DFT results

| compound | space group | system | observed | functional | remark | result |
|---|---|---|---|---|---|---|
| VTa2C3 | P-3m1, trigonal | uniaxial ε_[0001] = -2.4%, ε⊥ = 0 | - | PBE | - | DOS within ~0.2 eV of EF 0.400 states/eV per atom; strain energy 10.63 meV per atom; uniaxial stress (+ tensile, − compressive) -13.52 GPa |
| MoTiC | P3m1, trigonal | under biaxial strain of +1.2% in the (10-10) plane | - | PBE | doubtful: the cells may differ in a second way, such as a distortion that only some of them made, so their differences needn't come from the stated change | mean atomic volume 12.8 A^3/atom |
| SnSi4C5 | R3m, rhombohedral | - | - | PET-OMAD-S (machine-learned potential) | - | arithmetic mean of the Voigt and Reuss shear moduli 142.4 GPa; Young's modulus E in the Hill approximation 342.1 GPa; elastic stiffness constant C11 394.3 GPa; elastic stiffness constant C12 102.4 GPa; elastic stiffness constant C13 64.30 GPa; elastic stiffness constant C33 470.7 GPa |
| Cd6S3Se2Te | Cm, monoclinic | uniaxially strained by +1.6% along [010] | - | PBEsol | - | calculated VBM–CBM gap 0.43 eV |
| AlGaIn2O6 | P-6m2, hexagonal | - | - | WC | - | conduction-band effective mass 0.23 m0 |
| ZrHfO4 | Pc, monoclinic | under biaxial strain of +1% in the (100) plane | - | PBE | - | reciprocal of the direction-averaged inverse hole effective mass 2.041 m0; strain energy 2.275 meV per atom; average in-plane stress (tensile positive) 3.368 GPa |
| HfTiO4 | P-4m2 | on the lattice of HfZrO4 | - | PBE | - | calculated smallest valence-to-conduction band gap at the same k-point 2.280 eV |
| WSeTe | Pm | - | - | PBE+D3(BJ) | - | length of lattice vector a 6.094 Å; lattice parameter b 3.369 Å; lattice parameter c 13.45 Å; density ρ 9.428 g/cm^3; mean nearest-neighbor separation 2.636 Å; conventional unit cell angle β 95.12 deg |
| InB5N5P | P3m1 | - | - | rVV10 | - | formation energy -0.17 eV atom⁻¹ |
| TiSiO4 | F-43m, cubic | - | - | PBE | - | conduction-band effective mass 3.76 m0 |
| AlBNP | P3m1 | - | - | PBE+D3(BJ) | - | DOS within ~0.2 eV of EF 0.210 states/eV per atom |
| C49 ZrSi2 | - | - | - | LDA | - | DOS within ~0.2 eV of EF 0.211 states/eV per atom |
| ZnCl2 | - | sheet, +2% biaxial strain in its plane | - | PBE+D3(BJ) | - | IP 8.02 eV |
| AgNa2InO2 | I4mm, tetragonal | - | - | r2SCAN+D4 | - | frequency of the lowest Γ-point optical mode (negative values denote imaginary frequencies) 31.87 cm-1 |
| tetragonal TiPbO3 | - | under biaxial strain of -3% in the (001) plane | - | GW (G0W0@PBE) | - | calculated smallest valence-to-conduction band gap at the same k-point 4.327 eV |
| SiO2 | P6422, hexagonal | - | volume 13.23 Å³/atom (diffraction) | Tersoff (force field) | - | mean atomic volume 14.3 A^3/atom |
| InBNAs | R3m | - | - | PBEsol | - | density ρ 6.031 g/cm^3; mean nearest-neighbor separation 1.833 Å; length of lattice vector a 3.451 Å; lattice parameter c 17.18 Å; average first-shell bond length around the B site 1.516 Å |
| Al5Ag3 | Amm2, orthorhombic | uniaxially strained by +0.75% along [001] | - | PET-OMat-S (machine-learned potential) | - | mean atomic volume 16.9 A^3/atom |
| Ti2HfPb3O9 | P4/mmm, tetragonal | - | - | r2SCAN | - | calculated VBM–CBM gap 1.96 eV |
| TiIn2MgO6 | P4/mmm, tetragonal | - | - | HSE06 | - | calculated VBM–CBM gap 0.00 eV |
| NiAs-type CrSb | - | under biaxial strain of +2.4% in the (10-10) plane | - | SCAN | - | net magnetic moment μ 1.53 μB per atom |
| L12 Ni3Ti | - | - | - | SevenNet-l3i5 (machine-learned potential) | - | arithmetic mean of the Voigt and Reuss shear moduli 73.58 GPa; Young's modulus E in the Hill approximation 198.9 GPa; elastic stiffness constant C11 294.6 GPa; elastic stiffness constant C12 188.4 GPa; elastic stiffness constant C44 91.53 GPa; Voigt-Reuss-Hill Poisson ratio ν_VRH 0.352 |
| PtPd2 | I4/mmm | -1% uniaxial strain along [100] | - | PBE | - | mean atomic volume 15.3 A^3/atom |
| cubic TiBaO3 | - | - | - | PBEsol | doubtful | reciprocal of the direction-averaged inverse hole effective mass 1.125 m0 |
| MnNaAs | P4/nmm, tetragonal | under biaxial strain of +2.4% in the (110) plane | unstrained MnNaAs (P4/nmm): volume 20.87 Å³/atom (diffraction) | LDA | - | mean atomic volume 18.9 A^3/atom |
| ZrHf2SSe5 | P3m1, trigonal | under biaxial strain of +1.6% in the (0001) plane | - | PBE+D3(BJ) | - | mean atomic volume 24.5 A^3/atom |
| HfZrPb2O6 | P4mm, tetragonal | - | - | PBE | - | reciprocal of the direction-averaged inverse hole effective mass 0.628 m0 |
| h-BN | - | 6 GPa | - | rev-vdW-DF2 | - | ΔV/V -10.20 % |
| Co2NiSi2 | P3m1, trigonal | lattice fixed to that of NiCo2Ge2 | - | PBE | - | DOS within ~0.2 eV of EF 0.943 states/eV per atom |
| MnLi2O2F | Cc, monoclinic | under biaxial strain of +1% in the (001) plane | - | PBEsol | - | largest atomic spin magnetic moment 3.608 Bohr magnetons; strain energy 0.838 meV per atom; average in-plane stress (tensile positive) 2.065 GPa |
| Zr2PbMgS6 | Pmm2, orthorhombic | under biaxial strain of -1% in the (100) plane | - | PBEsol | doubtful: the cells may differ in a second way, such as a distortion that only some of them made, so their differences needn't come from the stated change | strain energy 1.264 meV per atom; average in-plane stress (tensile positive) -0.788 GPa |
| Ni2AsBr | P-4m2, tetragonal | uniaxially strained by +2.4% along [100] | - | AM05+U | - | mean atomic volume 17.8 A^3/atom |